{"compound": "orthorhombic RhIrMnV", "space_group": "Pmmm", "method": "PET-OMat-S (machine-learned potential)", "formation enthalpy [eV atom⁻¹]": -0.4}
{"compound": "hexagonal NaKRbSb", "space_group": "P6₃mc", "method": "SOGGA", "incompressibility [GPa]": 15}
{"compound": "tetragonal Rb₂SBr₄", "space_group": "I4/mmm", "system": "under +1.5% shear between [100] and [001]", "method": "HSE", "CBM effective mass [m₀]": 0.70}
{"compound": "monoclinic C₁₀H₈", "space_group": "P2₁/c", "system": "at 1.5 GPa", "expt.": "C10H8 (P21/c) at ambient pressure: band gap = 5.0 eV (lower end of the quoted range of measured gaps)", "method": "B3PW91", "computed band-gap energy [eV]": 4.1}
{"compound": "monoclinic VTaSi₆C₈", "space_group": "Pm", "system": "uniaxially strained by +1.5% along [100]", "method": "optB88-vdW", "magnetic moment [μB per atom]": 0.1}
{"compound": "trigonal CdSbAs", "space_group": "P3m1", "method": "LDA", "remark": "without LO-TO splitting", "highest Γ-point phonon frequency [1/cm]": 165}
{"compound": "trigonal CrRbTeO₆", "space_group": "P312", "system": "at 10 GPa", "method": "GGA-PBEsol", "remark": "doubtful", "computed band-gap energy [eV]": 0.2}
{"compound": "monoclinic Pb₅Mg₂S₅Se₂", "space_group": "Cm", "method": "TASK", "computed band-gap energy [eV]": 1.6}